Task: estimate the r2SCAN+U result for VMn2O5 [Pnma].
Answer: lowest zone-centre optical mode frequency 79 cm⁻¹

Task: estimate the r2SCAN result for Ba2ScSbO6 [Fm-3m].
Answer: rigidity modulus 101 GPa and Young's modulus (Y) 248 GPa

Q: What does r2SCAN+rVV10 give for the (110) surface of Sc2AlSi2 [P4/mbm]?
A: The surface formation energy is 1.6 J m⁻².

Task: estimate the HSE06 result for Mg2CdZnSe4 [I-42m].
Answer: theoretical minimum direct band gap 2.72 eV

Q: What does r2SCAN give for ReTiSi [P-62m]?
A: The incompressibility is 238 GPa.

Q: What does r2SCAN give for Y2O4 [C2/m]?
A: The lattice contribution to the thermal conductivity at 300 K, maximized over direction (Boltzmann equation, r2SCAN functional) is 18.67 W/mK and the κ_L(isotopically pure)/κ_L(natural) − 1 (r2SCAN, 300 K) is 0.04 %.

Task: estimate the r2SCAN result for Nb2Ba3O7 [I4/mmm].
Answer: phonon-limited resistivity at 300 K along the most conductive direction (r2SCAN, with any spin-orbit correction) 14.00 micro-ohm cm

Task: estimate the r2SCAN result for Au3Pt2Ce [Imm2].
Answer: volume 19 A^3/atom

Task: estimate the r2SCAN result for MoLa6O12 [R-3].
Answer: volume 16 A^3/atom

Q: What does r2SCAN give for Pt4Ni3Ta [I4/mmm]?
A: The calculated density is 17.06 g/cm3, the E_hull (compound itself excluded from the hull) is 29 meV/atom, the E_coh per atom is 5.98 eV per atom and the DOS(E_F) is 0.67 per eV per atom.

Task: estimate the r2SCAN result for the (010) surface plane of ReSc3O [Cmcm].
Answer: surface formation energy 1.3 J m⁻²

In experiments on La2O3 (hexagonal, P-3m1), the formation enthalpy is -3.718 eV/atom (298.15 K).
Task: estimate the r2SCAN+rVV10 result for cubic lanthanum sesquioxide.
Answer: E_f -3.7 eV per atom

Q: What does r2SCAN give for the (22-43) surface of NbGe2 [P6222]?
A: The surface formation energy is 1.6 J m⁻².

Q: What does PBEsol give for CoFe4Ge [P4/mmm]?
A: The net magnetic moment μ is 0.0 Bohr magnetons per atom.

Task: estimate the r2SCAN result for Bi3Sc4Se [R-3m].
Answer: mean imaginary relative permittivity ε″ due to interband transitions in the 800–2500 nm range 18.7, mean absorption cross section per unit volume of a small sphere in water at wavelengths from 700 to 1350 nm 5.3 μm² per μm³ and mean absorption cross section per unit volume of a small sphere in water at wavelengths from 400 to 700 nm 13.3 μm² per μm³

Q: What does r2SCAN+U with the gap of HSE06, with independent particles give for Al7Fe9O24 [P1] (gap: HSE06, wavelength: 193, period: 100, width: 30, height: 150)?
A: The thin-film refractive index (n) at λ = 193 nm is 1.92 and the thin-film extinction coefficient (k) at λ = 193 nm is 0.82.

Q: What does r2SCAN give for Sc2FeC2 [C2/m]?
A: The net magnetic moment μ is 0.0 Bohr magnetons per atom.

Task: estimate the a photodiode's simulation (drift-diffusion, with HSE06's gap and AMSET on r2SCAN's bands) result for Sr7GeN6 [Pbcn].
Answer: bandwidth (BW) as a photodiode 4.46 GHz, bandwidth × quantum efficiency 4.46 GHz, saturation current density J_sat 461.2 A/cm² and quantum efficiency at a wavelength of 355 nm 100 %

Task: estimate the G₀W₀@r2SCAN result for GaCo2Ge2 [P-3m1].
Answer: hot-electron lifetime at 2 eV (G0W0) 8.6 fs, G₀W₀ IMFP for 2 eV electrons 5.4 nm, G₀W₀ IMFP for 5 eV electrons 2.6 nm, G0W0 quasiparticle lifetime of holes 2 eV below the Fermi level 3.1 fs and hole IMFP at 2 eV (G0W0) 0.5 nm

Task: estimate the Boltzmann equation in r2SCAN+rVV10, with I's mass set to 79.9 result for lanthanum oxide iodide (LaOI) [P4/nmm] (temperature: 300, mass of: I, mass: 79.9).
Answer: coherence fraction κ_C/(κ_P + κ_C) at 300 K from r2SCAN BTE calculations with one element's mass modified 1.23 %, four-phonon scattering fraction for heat-carrying modes at 300 K from the Boltzmann transport equation with r2SCAN and an altered atomic mass for one element 8.7 %, mean free path above which phonons carry half of the heat at 300 K (Boltzmann transport equation, r²SCAN, altered mass for one element) 36.3 nm, lattice thermal conductivity along the a axis at 300 K from the Boltzmann transport equation in r2SCAN with the atomic mass of one element changed 10.38 W/mK, κ_L along b at 300 K (r2SCAN, phonon BTE, modified mass for one element) 10.38 W/mK and phonon thermal conductivity in the c direction at 300 K from the BTE with r2SCAN force constants and one element assigned a different mass 1.13 W/mK

Q: What does the Bethe-Salpeter equation for an X-ray absorption spectrum (on r2SCAN's bands) give for SnHgAg2Se2S2 [C2]?
A: The BSE absorption cross-section at the first S K-edge peak is 0.18 Mb.

Experimentally, RbCuZrS3 (Cmcm) has a band gap of 1.44 eV (diffuse reflectance).
Task: estimate the r2SCAN result for RbCuZrS3 [Cmcm] (no spin).
Answer: theoretical electronic band gap 0.8 eV

Q: What does r2SCAN give for Nb3ZrC4 [R-3m]?
A: The calculated density is 7.44 g/cm3, the E_hull (compound itself excluded from the hull) is 9 meV/atom, the E_coh per atom is 7.67 eV per atom and the DOS(E_F) is 0.34 per eV per atom.

Task: estimate the OFR2 result for GaAg4 [I4/m].
Answer: volume 17 A^3/atom